{"formula": "MgTe(101̄0)", "sg": "P6₃mc, hexagonal", "case": "8.0 Å film", "xc": "vdW-DF-cx", "conduction band minimum below the vacuum level [eV]": 3.48}
{"formula": "RbAuS", "case": "thin film exposing the (100) face, about 10 Å thick, with Tl for the outermost Au", "xc": "MS2", "conduction band minimum below the vacuum level [eV]": 4.38}
{"formula": "orthorhombic antiperovskite Ca₃NAs(001)", "case": "10.0 Å film", "xc": "PBEsol+D3", "conduction band minimum below the vacuum level [eV]": 0.50}
{"formula": "CrF₂(010)", "sg": "P2₁/c, monoclinic", "case": "11.6 Å film", "xc": "PBE+U", "conduction band minimum below the vacuum level [eV]": 4.05}
{"formula": "2H-MoTe₂", "sg": "P6₃/mmc, hexagonal", "case": "free-standing 2D crystal, 1 layer", "xc": "HSE06@PBE", "conduction band minimum below the vacuum level [eV]": 3.43, "expt.": "MoTe2 (P63/mmc): electron affinity = 4.14 eV (film, 5.6 nm, UPS valence edge combined with the Tauc gap)"}
{"formula": "hexagonal diamond Sn(101̄0)", "case": "8.0 Å film, hydrogen-capped", "xc": "GGA-PBEsol", "conduction band minimum below the vacuum level [eV]": 3.94}
{"formula": "β-GaSe", "case": "free-standing 2D crystal, 1 layer", "xc": "PBE+D3", "conduction band minimum below the vacuum level [eV]": 3.78, "expt.": "GaSe (phase not stated): electron affinity = 3.35 eV"}
{"formula": "zinc-blende CdSe(110)", "sg": "F4̄3m, cubic", "case": "8.7 Å film", "xc": "HSE06@PBE", "conduction band minimum below the vacuum level [eV]": 4.18, "expt.": "CdSe (wurtzite, P63mc): electron affinity = 4.95 eV (300 K)"}